First-principles data

We ran DFT-PBEsol on TiPtSi (space group No. 216) (remark: without LO-TO splitting) and found that its top optical phonon is 302 cm-1.
When InP (indium phosphide) (ε_biax = +2% in the (001) plane) is calculated with DFT (LDA) (remark: without LO-TO splitting), the top optical phonon is 302 cm-1. Measurements on unstrained InP (zinc blende, F-43m) find a highest zone-centre phonon of 302 cm⁻¹ (confocal micro-Raman).
When Tl₄GaAlSb₆ (space group No. 6) is calculated with PET-OMat-S (machine-learned potential) (remark: without LO-TO splitting), the top optical phonon is 271 cm-1.
We ran DFT (LDA) on rutile hafnium oxide (space group No. 136) (remark: without LO-TO splitting) and found that its top optical phonon is 818 cm-1. As measured, HfO2 (monoclinic, P21/c) has a highest zone-centre phonon of 774 cm⁻¹ (highest Raman-active mode, Raman spectroscopy).
We ran DFT-PBEsol on moissanite-6H (silicon carbide) (remark: without LO-TO splitting) and found that its top optical phonon is 936 cm-1. In experiments on SiC (3-layer polytype, F-43m), the highest zone-centre phonon is 795 cm⁻¹ (Raman).
We ran MACE-MPA-0 (machine-learned potential) on HfSi₄C₃Ge₂ (space group No. 156) (remark: without LO-TO splitting) and found that its top optical phonon is 795 cm-1.
When BaPd₂Bi₂ (space group No. 123) is calculated with PET-OMat-S (machine-learned potential) (remark: without LO-TO splitting), the top optical phonon is 153 cm-1.
When Al2S3 (space group R-3c) (+1.5% biaxial strain in the (0001) plane) is calculated with PET-MAD-S 1.6 (machine-learned potential) (remark: without LO-TO splitting), the top optical phonon is 412 cm-1.
When SrZnO₂ (strontium zinc oxide) (space group No. 123) is calculated with DFT-PBE (remark: without LO-TO splitting), the top optical phonon is 470 cm-1.
When LiAlS₂ (lithium aluminum disulfide) (space group No. 156) (ε_biax = +3% in the (0001) plane) is calculated with PET-OMat-S (machine-learned potential) (remark: without LO-TO splitting), the top optical phonon is 536 cm-1.
We ran MACE-MPA-0 (machine-learned potential) on AuAg₇InGa (space group No. 6) (remark: without LO-TO splitting) and found that its top optical phonon is 149 cm-1.
When TiAl3-type TaGa₃ is calculated with DFT-PBEsol (remark: without LO-TO splitting), the top optical phonon is 228 cm-1.